orthorhombic Ca5O12V3 [Pnma]; DFT (r2SCAN) (remark: not an altermagnet); maximum spin polarization of the current over all directions 0.00 %; maximum altermagnetic spin splitting 0.00 eV; mean altermagnetic spin-splitting energy ⟨ΔE⟩ 0.000 eV
orthorhombic MoVZr [Imma]; DFT (r2SCAN); shear modulus μ 45 GPa; E 124 GPa
AgCuCdSiSe4 [I-4]; DFT (r2SCAN); volume 23.9 Å^3/atom
cubic CsSnCl3 [Pm-3m], (210) surface; r2SCAN+rVV10 (remark: perhaps lowered by a distortion); surface energy γ 0.17 J m-2
calcite-type GaBO3 [R-3c]; DFT (r2SCAN); ΔH_f -2.34 eV/atom
BaGaH5 [Pmn21]; DFT (r2SCAN); H2 removal energy averaged over the entire H2 content 0.56 eV per molecule; maximum mass loss as H2 2.38 %
tetragonal Co5Fe11 [P4/mmm]; DFT (r2SCAN); ΔH_f -0.15 eV/atom
2H-gallium phosphide; hybrid DFT (HSE06); calculated VBM–CBM gap 2.17 eV; vs lab value: GaP (P63mc): band gap 2.19 eV (nanostructure, film, 10 K, photoluminescence excitation)
BaAl(BO3)F2 [P-62c]; hybrid DFT (HSE06); calculated VBM–CBM gap 8.30 eV; vs lab value: optical gap 7.52 eV (UV absorption edge)
cubic CdGd2Se4 [Fd-3m]; DFT (r2SCAN); ΔH_f -1.74 eV/atom
hexagonal Ru3Ta [P-6m2], (10-10) facet; DFT (r2SCAN); surface energy γ 2.54 J m-2
tetragonal Ag2MgSiTe4 [I-42m]; DFT (r2SCAN); clamped-ion permittivity ε_∞ computed with the r2SCAN functional 8.00
Tl2S3 [Cc], (021) surface; r2SCAN+rVV10; surface energy γ 0.33 J m-2
half-Heusler zirconium nickel tin [F-43m]; DFT (r2SCAN); ΔH_f -0.75 eV/atom
cubic ScSn [Fm-3m]; DFT (r2SCAN); calculated VBM–CBM gap 0.00 eV
rhombohedral Ga3S6Y [R-3]; DFT (r2SCAN); volume 20.9 Å^3/atom
A15 IrTi3, (321) facet; DFT (r2SCAN); surface energy γ 2.14 J m-2
MgGa2GeN4 [I-42m]; DFT (r2SCAN); calculated VBM–CBM gap 2.57 eV
Ba2CaCu2HgO6 [P4/mmm]; DFT (r2SCAN); shear modulus μ 34 GPa; E 90 GPa
cubic Cu4ErPd [F-43m]; DFT (r2SCAN); K_0 138 GPa
Cs2AgNbS4 [Fddd], (012) surface; r2SCAN+rVV10; surface energy γ 0.26 J m-2
cubic CdCuP [F-43m], (110) facet; DFT (r2SCAN) (remark: perhaps lowered by a distortion); surface energy γ 0.41 J m-2
rhombohedral Li2O6TiW [R3], spin polarisation off; r2SCAN+U; volume 10.0 Å^3/atom
tetragonal Ag2BeSnTe4 [I-4]; a photovoltaic cell's simulation (drift-diffusion, with HSE06's gap and AMSET on r2SCAN's bands); PCE under a 638 nm laser 22.7 %; FF (laser, λ = 638 nm) 76 %; J_sc/P_in (638 nm laser) 515 mA/W; PV cell open circuit voltage under laser light (λ = 638 nm) 0.58 V